Formula	Space group	System	Functional	Mean atomic volume [Å³/atom]	experimental value
tetragonal HfVO₄ (hafnium vanadium oxide)	No. 115	-	PBEsol	9.9	-
rock-salt LaSb	Fm-3m	+0.5% biaxial strain in the (001) plane	PBE	35.4	unstrained LaSb (Fm-3m): volume 34.35 Å³/atom (diffraction)
tetragonal SrRu₂As₂ (strontium ruthenium arsenide)	No. 139	-	PBE	20.1	-
FeNi7	Cmmm	+1.2% uniaxial strain along [001]	PBEsol	10.5	-
trigonal HfSSe	No. 156	(0001) plane strained biaxially by +1%	PBE+D3(BJ)	23.2	-
MgCl2	P42/mnm	-	PET-MAD-S 1.6 (machine-learned potential)	21.8	MgCl2 (P-3m1): volume 22.68 Å³/atom (diffraction)
trigonal MnZnOTe	No. 156	(0001) plane strained biaxially by +2%	CHGNet 0.3.0 (machine-learned potential)	21.0	-
tetragonal CsMn₂P₂ (cesium manganese phosphide)	No. 139	(001) plane strained biaxially by +1.6%	LDA	20.2	unstrained CsMn2P2 (I4/mmm): volume 23.87 Å³/atom (diffraction)
cubic boron nitride	No. 225	-	MS2	5.3	BN (F-43m): volume 5.91 Å³/atom (diffraction)
orthorhombic SnSi₃ (tin silicide)	No. 63	-	PBEsol	23.3	-
trigonal TaSi₅C₆	No. 156	-	PBEsol	11.0	-
monoclinic Bi₇As₃ (bismuth arsenide)	No. 8	-	LDA	29.8	-
corundum-type dititanium trioxide	-	(101̄0) plane strained biaxially by -1%	MACE-MPA-0 (machine-learned potential)	10.5	unstrained Ti2O3 (R-3c): volume 10.53 Å³/atom (diffraction)
orthorhombic Sc₃AlGaN₅ (scandium aluminum gallium nitride)	No. 44	(010) plane strained biaxially by +2.25%	PBE	10.9	-
tetragonal Fe₄AsP	No. 99	(001) plane strained biaxially by -1.2%	PBEsol	11.4	-
tetragonal Ba₃ZrTi₂O₉ (barium zirconium titanium oxide)	No. 99	(001) plane strained biaxially by +1%	rigid-ion Morse (force field)	13.7	-